HSE06@PBE gives wurtzite boron nitride (-1% equibiaxial strain in (10-10)) a calculated smallest direct gap of 9.960 eV. Experimentally, BN (hexagonal (h-BN), P63/mmc) has a smallest direct gap of 6.4 eV (film, 300 K, photocurrent spectroscopy).
WC gives CdTe (cadmium telluride) a calculated smallest direct gap of 0.644 eV. In the lab, CdTe (F-43m) shows a band gap of 1.5 eV (bulk).
optB88-vdW gives Cs4PF (space group Pmn21) (+4.5% equibiaxial strain in (001)) (remark: doubtful: it relaxed to a cell whose proportions differ from the given one's by over 8%) a calculated smallest direct gap of 0.469 eV.
r²SCAN predicts that HfTiSi2C4 (space group P3m1) (+1.5% biaxial strain in the (0001) plane) has a calculated smallest direct gap of 1.365 eV.
HSE06 gives ordered Sn0.2Si0.8C (space group P3m1) (uniaxial strain ∥ [1-100]: -1%) a calculated smallest direct gap of 3.205 eV.
HSE06 gives 1T-tin(IV) sulfide a calculated smallest direct gap of 2.397 eV. In the lab, it shows a smallest direct gap of 2.88 eV (optical measurement).
GLLB-SC gives Sc2YInO6 (space group R3) a calculated smallest direct gap of 6.532 eV.
GGA-PBEsol gives LaTaO4 (space group P2/c) (on the lattice of YTaO4) a calculated smallest direct gap of 4.206 eV.
HSE06@PBE gives Pb2OF2 (space group Cmmm) a calculated smallest direct gap of 2.566 eV.
r²SCAN predicts that MgSiSb2O8 (space group Amm2) has a calculated smallest direct gap of 1.781 eV.
LDA gives MgAs2O6 (space group P42/mnm) a calculated smallest direct gap of 0.630 eV.
GW (G0W0@PBE) gives 1T-hafnium diselenide (space group P-3m1) a calculated smallest direct gap of 2.140 eV. When it is measured, the smallest direct gap is 2.02 eV (1T, reflectivity).
optB88-vdW predicts that HfO2 (hafnium dioxide) (space group Pca21) has a calculated smallest direct gap of 4.483 eV. When HfO2 (phase not stated) is measured, the smallest direct gap is 5.9 eV.
LDA gives orthorhombic lanthanum indate a calculated smallest direct gap of 2.575 eV.
HSE06 gives TiWO5 (space group I4mm) (P = 6 GPa) a calculated smallest direct gap of 2.120 eV.
HSE06@PBE gives a two-dimensional crystal of Bi2Te2Se (both in-plane lattice constants changed by +2%) a calculated smallest direct gap of 1.706 eV.
PBE0@PBE predicts that NbOI2 (niobium oxide diiodide) (space group C2) (uniaxial strain ∥ [001]: -2%) has a calculated smallest direct gap of 2.482 eV.
GW (G0W0@PBEsol) gives Al4Te2SeS (space group P3m1) a calculated smallest direct gap of 2.162 eV.
HSE06 gives MgGe2TeO6 (space group Fm-3m) a calculated smallest direct gap of 3.336 eV.
GLLB-SC gives ordered Si0.875Ge0.125 (space group P-43m) (+2.4% equibiaxial strain in (001)) a calculated smallest direct gap of 0.457 eV.
PBE0 predicts that ordered Mg0.5Zn0.5O (space group P3m1) (uniaxially strained by +3% along [11-20], zero transverse strain) has a calculated smallest direct gap of 4.084 eV. Experiment gives Mg0.5Zn0.5O (alloy, P63mc) a band gap of 4.5 eV (film).
GFN1-xTB (tight binding) predicts that CSi9 (space group I-4) has a calculated smallest direct gap of 1.042 eV.
PBEsol+D3(BJ) predicts that AlB5N6 (space group Amm2) has a calculated smallest direct gap of 2.790 eV.
LDA predicts that hexagonal lanthanum(III) chloride (-2.4% equibiaxial strain in (0001)) has a calculated smallest direct gap of 4.060 eV. Experiment gives unstrained LaCl3 (P63/m) a band gap of 7.0 eV.